{"compound": "trigonal ZnS", "space_group": "P3m1", "system": "(10-10)-plane biaxial strain: +2%", "method": "r2SCAN+D3(BJ)-ATM", "volume [Å³ per atom]": 19.8, "lab value": "unstrained ZnS (4-layer polytype, P63mc): volume 19.81 Å³/atom (diffraction)"}
{"compound": "orthorhombic CuRuLaCa", "space_group": "Amm2", "method": "MACE-MPA-0 (machine-learned potential)", "bulk modulus [GPa]": 50}
{"compound": "Na5InO4", "space_group": "C2/m", "method": "r²SCAN", "static permittivity": 6.0}
{"compound": "tetragonal InV2Nb", "space_group": "P4/mmm", "method": "r²SCAN", "density of states within about 0.4 eV of the Fermi level [states/eV per atom]": 0.796, "highest zone-centre vibration of the computed cell [cm⁻¹]": 284.4, "energy of mixing from Nb3In and V3In in the P4/mmm structure [meV/atom]": 41.44}